DFT-PBEsol predicts that monoclinic tellurium (C2/m, monoclinic) (at 4 GPa) has a mean atomic volume of 27.3 Å³ per atom. In the lab, Te (P3221) at ambient pressure shows a volume of 33.77 Å³/atom (diffraction). PET-MAD-S 1.6 (machine-learned potential) gives orthorhombic YScAlN3 (Imm2, orthorhombic) (at 4 GPa) a mean atomic volume of 11.4 Å³ per atom. DFT-PBEsol predicts that orthorhombic ordered In0.5Ga0.5Se0.25Te0.75 (Fmm2, orthorhombic) has a mean atomic volume of 27.4 Å³ per atom. DFT-r2SCAN gives monoclinic PtPd2IrSi4 (Pm, monoclinic) (remark: doubtful: the k-mesh, or the interpolation on it, may be too coarse) a density of states within about 0.2 eV of the Fermi energy of 0.235 states/eV per atom. PET-OMat-S (machine-learned potential) gives tetragonal Zr2AgIn (P4mm, tetragonal) a ΔE_f of -0.09 eV/atom. DFT-PBE gives a freestanding sheet of TaMoSe4 a density of states within about 0.2 eV of the Fermi energy of 0.577 states/eV per atom. DFT-PBEsol gives cubic NbCo3 (Pm-3m, cubic) (lattice fixed to that of NbZn3) a bulk elastic modulus of 71 GPa. PBEsol+D3 gives wurtzite GaAs (P63mc) (-2% biaxial strain in the (10-10) plane) a lowest zone-center optical phonon frequency (negative if imaginary) of 45.98 1/cm. DFT-PBEsol predicts that tetragonal BaIr2P2 (I4/mmm, tetragonal) has a lattice constant a of 3.940 Å, a lattice parameter c of 12.52 Å, a mass per unit volume of 9.976 g/cc and a mean nearest-neighbor separation of 2.552 Å. As measured, it has a = 3.946, c = 12.572 Å (diffraction). DFT-PBEsol predicts that tetragonal titanium disulphide (I-42d, tetragonal) (at 0.5 GPa) has a relative volume change of -3.363 %. DFT-PBEsol predicts that cubic Ni2AuSn (Fm-3m, cubic) has a mean atomic volume of 14.3 Å³ per atom. DFT-PBE predicts that Cd3HgZn2Te6 (P3m1) has a mass per unit volume of 5.811 g/cc, a mean nearest-neighbor separation of 2.778 Å, a lattice constant a of 4.572 Å, a lattice parameter c of 22.64 Å and an average distance from the Te site to its 4 nearest neighbors of 2.812 Å. DFT-PBE predicts that GeSi2O6 (C2) (+2.4% biaxial strain in the (010) plane) has a strain energy of 4.502 meV atom⁻¹ and an average in-plane stress (tensile positive) of 2.375 GPa. PET-MAD-S 1.6 (machine-learned potential) predicts that orthorhombic aluminum orthotantalate (Pbcn, orthorhombic) has a mean atomic volume of 10.0 Å³ per atom. Measurements on it find a volume of 10.06 Å³/atom (diffraction). DFT-PBE gives Al3InAs4 (P-43m) (+1% uniaxial strain along [110], other dimensions held) (remark: without LO-TO splitting) a highest-frequency Γ mode without LO–TO splitting of 349 1/cm. DFT-r2SCAN predicts that rhombohedral Ti4CrFe2Co (R3m, rhombohedral) has a calculated band gap E_g of 0.00 eV. rigid-ion Morse (force field) gives MgZn3O4 (P3m1) (+1.6% biaxial strain in the (0001) plane) a mean atomic volume of 11.8 Å³ per atom. DFT-PBE predicts that MgMnOS (Cm) (+3.6% uniaxial strain along [100]) has a longest Mn bond length in the first coordination shell of 2.420 Å and a ⟨ε_⊥⟩ of -0.803 %. DFT (LDA) predicts that trigonal lithium indium disulfide (P3m1, trigonal) has a ΔE_f of -0.99 eV/atom. DFT-r2SCAN predicts that a freestanding sheet of Bi3SbS6 (remark: doubtful) has an ionization potential (IP) of 6.34 eV. DFT-PBEsol predicts that tetragonal ordered Ba0.5Sr0.5TiO3 (P4mm, tetragonal) has a lattice constant a of 3.933 Å, a lattice parameter c of 7.953 Å, a mass per unit volume of 5.623 g/cc and a mean nearest-neighbor separation of 2.081 Å. DFT-PBEsol gives monoclinic ordered SnS1.25Se0.75 (Cm, monoclinic) (-1.2% strain applied along the [010] axis) a lattice constant a of 12.87 Å, a unit-cell parameter b of 7.327 Å, a lattice parameter c of 7.466 Å, a mass per unit volume of 5.006 g/cc, a mean nearest-neighbor separation of 2.602 Å and a shortest center-to-vertex distance in the Se coordination polyhedron of 2.681 Å. DFT-PBEsol predicts that SiO2 (Fddd) (+1% biaxial strain in the (001) plane, other dimensions held) has an orientationally averaged effective hole mass (harmonic average) of 2.331 m_0, a strain energy of 1.811 meV atom⁻¹ and an average in-plane stress (tensile positive) of 2.472 GPa. DFT-PBEsol gives a freestanding sheet of Re3Te2Se2Br (in-plane ε_xx = ε_yy = +1.5%) a strain energy of 3.614 meV atom⁻¹ and a mean normal membrane stress (tension positive) of 1.260 N/m. DFT-PBEsol predicts that Pt4GeSi (C2/m) (at 3 GPa) has a mean atomic volume of 15.6 Å³ per atom. DFT-PBEsol predicts that hexagonal InScO3 (P63/mmc, hexagonal) (remark: without LO-TO splitting) has a highest-frequency Γ mode without LO–TO splitting of 634 1/cm. PBE+D4 predicts that ZnCdSeTe (Pmm2) (-1% uniaxial strain along [010]) has a m_e* of 0.07 m_0. DFT-PBEsol predicts that NbVCo3Cu3 (P-4m2) has a density of states within about 0.2 eV of the Fermi energy of 1.032 states/eV per atom, a spin polarisation of the electronic states near the Fermi level of 30.70 % and a largest on-site spin moment of 0.821 μB. DFT-PBEsol gives rhombohedral RuNiSi4 (R-3m, rhombohedral) (at 2 GPa) a relative volume change of -1.177 %. PET-MAD-S 1.6 (machine-learned potential) predicts that tetragonal ordered W0.5Mo0.5Se3 (P4/mmm, tetragonal) has a lowest zone-center optical phonon frequency (negative if imaginary) of -65.97 1/cm. DFT-r2SCAN gives Zr2CSn MAX phase (remark: without LO-TO splitting) a highest-frequency Γ mode without LO–TO splitting of 551 1/cm. PBE+U gives triclinic RbTlMnO4 (P1, triclinic) a calculated band gap on the k-point mesh, which may exceed the true gap (0 if below 0.1 eV) of 0.53 eV.